[HSE06] half-Heusler PdZrGe (F-43m), Nb-on-Zr substitution (Nb_Zr), substituted fraction x = 1/8: calculated maximum gap around the Fermi energy = 0.914 eV, calculated E_gap (HOMO-LUMO) = 0.000 eV
[HSE03] InAl5P6 (C222), neutral P vacancy (next to 4 Al), 24-atom cell (remark: doubtful: the moment doesn't fit the electron count, so bands are partly filled on this k-mesh): calculated maximum gap around the Fermi energy = 0.924 eV, calculated E_gap (HOMO-LUMO) = 0.000 eV, net μ_spin per cell = 0.746 μ_B, maximum atom-resolved spin moment = 0.056 μ_B
[HSE06] Zn5S2SeTe2 (R3m), neutral vacancy on the Zn sublattice (V_Zn) (next to 3 S and 1 Se), 40 atoms per supercell: calculated maximum gap around the Fermi energy = 2.039 eV, calculated E_gap (HOMO-LUMO) = 0.000 eV
[HISS] germanium diarsenide, neutral vacancy on the As sublattice (V_As) (site 4 of 4) in a sheet, 48 atoms per supercell: calculated maximum gap around the Fermi energy = 1.057 eV, calculated E_gap (HOMO-LUMO) = 1.057 eV, net μ_spin per cell = 1 μ_B, maximum atom-resolved spin moment = 0.250 μ_B
[PBE0] potassium aurate (Cmcm), neutral Li at an interstitial site (Li_i), 48 atoms per supercell: calculated maximum gap around the Fermi energy = 2.552 eV, net μ_spin per cell = 1 μ_B, maximum atom-resolved spin moment = 0.119 μ_B
[HSE06] zinc telluride (F-43m), Cr-on-Zn substitution (Cr_Zn), substituted fraction x = 1/16: calculated maximum gap around the Fermi energy = 1.547 eV, calculated E_gap (HOMO-LUMO) = 0.000 eV, net μ_spin per cell = 4 μ_B, maximum atom-resolved spin moment = 3.926 μ_B [experimental value: undoped ZnTe (cubic, F-43m): band gap = 2.26 eV (300 K)]
[HISS] GeSi4C4Sn (I-4), neutral vacancy on the Si sublattice (V_Si), 40 atoms per supercell: calculated maximum gap around the Fermi energy = 1.426 eV, calculated E_gap (HOMO-LUMO) = 1.426 eV
[GW (G₀W₀@r²SCAN)] RhNaSe2 (R-3m), Co-on-Rh substitution (Co_Rh), substituted fraction x = 1/7: calculated maximum gap around the Fermi energy = 1.490 eV, calculated E_gap (HOMO-LUMO) = 1.490 eV
[HSE06] GaIn2Sc2N5 (R-3m), neutral Sc on the In site (Sc_In), 30 atoms per supercell: calculated maximum gap around the Fermi energy = 2.918 eV, calculated E_gap (HOMO-LUMO) = 2.918 eV
[HISS] MgLa2VO6 (R-3) (remark: doubtful): calculated maximum gap around the Fermi energy = 4.090 eV
[r²SCAN] epsilon-molybdenum(VI) oxide, Zr-on-Mo substitution (Zr_Mo), substituted fraction x = 1/8: calculated maximum gap around the Fermi energy = 1.197 eV, calculated E_gap (HOMO-LUMO) = 0.439 eV [experimental value: undoped MoO3 (α): band gap = 3.0 eV (approximate, reported values vary from 2.7 to 3.2 eV)]
[HSE06] La2Si2O7 (P1), P substituting for O (site 1 of 14), 1 in 28: calculated maximum gap around the Fermi energy = 2.120 eV, calculated E_gap (HOMO-LUMO) = 1.903 eV, net μ_spin per cell = 1 μ_B, maximum atom-resolved spin moment = 0.384 μ_B
[HSE06] In4Al2P5Sb (P1): calculated maximum gap around the Fermi energy = 1.305 eV, calculated E_gap (HOMO-LUMO) = 1.305 eV
[B1WC] CuSrF4 (I4/mcm), O-on-F substitution (O_F), substituted fraction x = 1/16: calculated maximum gap around the Fermi energy = 2.372 eV, calculated E_gap (HOMO-LUMO) = 1.884 eV, net μ_spin per cell = 3 μ_B, maximum atom-resolved spin moment = 0.768 μ_B
[TASK] AlIn3As4 (P3m1): calculated maximum gap around the Fermi energy = 1.127 eV, calculated E_gap (HOMO-LUMO) = 1.127 eV
[r²SCAN+rVV10] Ga4PAs2Sb (Pm): calculated maximum gap around the Fermi energy = 0.252 eV, calculated E_gap (HOMO-LUMO) = 0.252 eV
[r²SCAN0] CuFrF3 (I4/mcm): calculated maximum gap around the Fermi energy = 3.754 eV
[r²SCAN+rVV10] rhombohedral AlBiO3, Cr-on-Al substitution (Cr_Al), substituted fraction x = 1/8: calculated maximum gap around the Fermi energy = 2.544 eV, calculated E_gap (HOMO-LUMO) = 2.544 eV
[SCAN0] In3P2As (P63mc): calculated maximum gap around the Fermi energy = 1.852 eV, calculated E_gap (HOMO-LUMO) = 1.852 eV
[HSE06] In5GaPSb5 (Cm), neutral Sb vacancy (site 2 of 5), 36-atom cell: calculated maximum gap around the Fermi energy = 0.474 eV, calculated E_gap (HOMO-LUMO) = 0.000 eV
[r²SCAN] CdAg2SiSeTe3 (Cm), neutral Te on the Se site (Te_Se), 32 atoms per supercell: calculated maximum gap around the Fermi energy = 0.654 eV, calculated E_gap (HOMO-LUMO) = 0.654 eV
[LDA] LiRbCl2 (Cmcm), Se-on-Cl substitution (Se_Cl) (4-fold site), substituted fraction x = 1/24: calculated maximum gap around the Fermi energy = 3.393 eV, calculated E_gap (HOMO-LUMO) = 0.021 eV
[LDA+U] chalcopyrite-type CuPN2: calculated maximum gap around the Fermi energy = 2.544 eV, calculated E_gap (HOMO-LUMO) = 2.544 eV
[HSE06+D3(BJ)] TaTe2H (R3m): calculated maximum gap around the Fermi energy = 1.840 eV, calculated E_gap (HOMO-LUMO) = 1.840 eV
[HISS] In2SeS, 2D form: calculated maximum gap around the Fermi energy = 2.801 eV, calculated E_gap (HOMO-LUMO) = 2.801 eV
[HSE06] TiAg3F7 (R3m), neutral Ar at an interstitial site (Ar_i), 33 atoms per supercell: calculated maximum gap around the Fermi energy = 3.223 eV, calculated E_gap (HOMO-LUMO) = 3.223 eV
[LDA] AlSc3O6 (R-3), P-on-O substitution (P_O) (site 2 of 2), substituted fraction x = 1/24: calculated maximum gap around the Fermi energy = 2.048 eV, calculated E_gap (HOMO-LUMO) = 0.314 eV
[DD-r²SCANH] YKFr2Br6 (Fm-3m): calculated maximum gap around the Fermi energy = 6.920 eV, calculated E_gap (HOMO-LUMO) = 6.920 eV
[vdW-DF3-opt1] AlInP2 (Pm): calculated maximum gap around the Fermi energy = 1.515 eV, calculated E_gap (HOMO-LUMO) = 1.515 eV [experimental value: Al0.5In0.5P (alloy, F-43m): smallest direct gap = 2.69 eV (film, 5 K)]
[HSE12s] SnRhS (P-1), Te-on-S substitution (Te_S), substituted fraction x = 1/12: calculated maximum gap around the Fermi energy = 0.338 eV, calculated E_gap (HOMO-LUMO) = 0.338 eV
[HSE06] cubic barium stannate (Pm-3m), Si-on-Sn substitution (Si_Sn), 25% Si doping: calculated maximum gap around the Fermi energy = 2.349 eV, calculated E_gap (HOMO-LUMO) = 2.349 eV [experimental value: undoped BaSnO3 (Pm-3m): band gap = 3.0 eV]
[HSE06] Bi2O2Se (I4/mmm): calculated maximum gap around the Fermi energy = 1.131 eV, calculated E_gap (HOMO-LUMO) = 1.131 eV